M06-SX run on WCd2MgO6 [R3, #146] finished: calculated smallest direct gap = 4.626 eV
hybrid DFT (HSE06) run on zinc-blende MgTe, uniaxial strain ε = +1.6% along [001] finished: calculated smallest direct gap = 3.213 eV [experimental value: unstrained MgTe (zincblende, F-43m): band gap = 3.4 eV (direct, low temperature)]
DFT (PBEsol) run on CsTlO2 [R3m] finished: calculated smallest direct gap = 1.238 eV
hybrid DFT (HSE06) run on TlBiS2 [R-3m], at 1 GPa finished: calculated smallest direct gap = 0.825 eV [experimental value: TlBiS2 (R-3m) at ambient pressure: band gap = 0.4 eV]
DFT (r2SCAN) run on ordered SnCl1.5Br0.5 [Cmcm, #63] finished: calculated smallest direct gap = 3.072 eV
hybrid DFT (HSE06) run on IrPS [P213, #198], uniaxial strain ε = +3.6% along [001] finished: calculated smallest direct gap = 3.062 eV, energy relative to the unstrained cell = 25.65 meV/atom, uniaxial stress, positive in tension = 14.79 GPa
DFT (r2SCAN) run on Ge3Si [P-4m2], +1.5% uniaxial strain along [001] finished: calculated smallest direct gap = 0.931 eV
AM05 run on TlKO2 [P63/mmc, #194] finished: calculated smallest direct gap = 1.053 eV
DFT (PBEsol) run on half-Heusler SnPtTi [F-43m, #216] finished: calculated smallest direct gap = 1.528 eV
DFT (PBEsol) run on Y6WO12 [R-3], +2.4% uniaxial strain along [0001] finished: calculated smallest direct gap = 3.182 eV
PBE0-1/3 run on VRhGe [F-43m] finished: calculated smallest direct gap = 2.926 eV
LMBJ run on GaAuTi [F-43m, #216] finished: calculated smallest direct gap = 0.943 eV
PBEsol+SOC run on LuCsS2 [R-3m, #166] finished: calculated smallest direct gap = 2.468 eV
hybrid DFT (HSE06) run on Ga2InP3 [Pmm2, #25] finished: calculated smallest direct gap = 2.029 eV
DD-PBE0 run on InAlN2 [P3m1], +0.5% biaxial strain in the (11-20) plane finished: calculated smallest direct gap = 1.987 eV [experimental value: Al0.5In0.5N (alloy, wurtzite, P63mc): optical gap = 2.56 eV (film, sputtered on sapphire, degenerate n-type 10^20-10^21 cm-3, Burstein-Moss shifted)]
hybrid DFT (HSE06) run on Cd2MgSe3 [Imm2] finished: calculated smallest direct gap = 2.144 eV
r²SCAN+D3(BJ)-ATM run on ZnSc2GeN4 [I-4, #82], +2.4% biaxial strain parallel to (110) finished: calculated smallest direct gap = 3.136 eV
hybrid DFT (HSE06) run on TlAuI2 [C2/m], +1% uniaxial strain along [001], other dimensions held finished: calculated smallest direct gap = 2.961 eV
evGW0@r²SCAN run on H4PbNCl3 [R3] finished: calculated smallest direct gap = 5.051 eV
hybrid DFT (HSE06) run on ordered Mg0.125Zn0.875O [P3m1, #156], under biaxial strain of +3% in the (0001) plane, other dimensions fixed finished: calculated smallest direct gap = 2.696 eV
hybrid DFT (HSE06) run on MoScN3 [Ama2, #40], +4.5% biaxial strain parallel to (100) finished: calculated smallest direct gap = 2.407 eV, energy relative to the unstrained cell = 26.93 meV/atom, mean in-plane stress, positive in tension = 5.781 GPa
hybrid DFT (HSE06) run on CdCu2SiSe2Te2 [C2, #5] finished: calculated smallest direct gap = 1.362 eV
HSE06+D3(BJ) run on WMo3Se8 [P-6m2], +1.5% uniaxial strain along [11-20], other dimensions held finished: calculated smallest direct gap = 1.801 eV, energy relative to the unstrained cell = 2.864 meV/atom, uniaxial stress, positive in tension = 3.170 GPa
HISS run on 8H-SiC [P63mc], at 4 GPa finished: calculated smallest direct gap = 4.464 eV [experimental value: SiC (3C, F-43m) at ambient pressure: smallest direct gap = 6.0 eV (298 K)]
DFT (LDA) run on LiCuGa2Se2S2 [C2] finished: calculated smallest direct gap = 1.207 eV
DFT (LDA) run on ordered Hf0.75Zr0.25S2 [P-3m1, #164] finished: calculated smallest direct gap = 0.967 eV
PBE0 run on chalcopyrite CdGeP2 finished: calculated smallest direct gap = 2.339 eV [experimental value: band gap = 1.8 eV (0 K)]
DD-PBE0 run on PbCdTl2Br6 [R3, #146], lattice parameters set to Tl2SrPbBr6 values finished: calculated smallest direct gap = 4.026 eV
hybrid DFT (HSE06) run on Cu2BaGeSe4 [I222, #23], -0.75% biaxial strain parallel to (001) finished: calculated smallest direct gap = 1.219 eV, energy relative to the unstrained cell = 0.596 meV/atom, mean in-plane stress, positive in tension = -0.487 GPa [experimental value: unstrained Cu2BaGeSe4 (P3121): band gap = 1.88 eV (powder)]
DD-RSH-CAM run on AgScSO5 [C2/c] finished: calculated smallest direct gap = 6.156 eV
LDA+SOC run on ZnMgSSe [P-4m2, #115] finished: calculated smallest direct gap = 1.785 eV
HISS run on AlGe2Sb [I-42d, #122], lattice parameters set to GaGe2Sb values finished: calculated smallest direct gap = 1.119 eV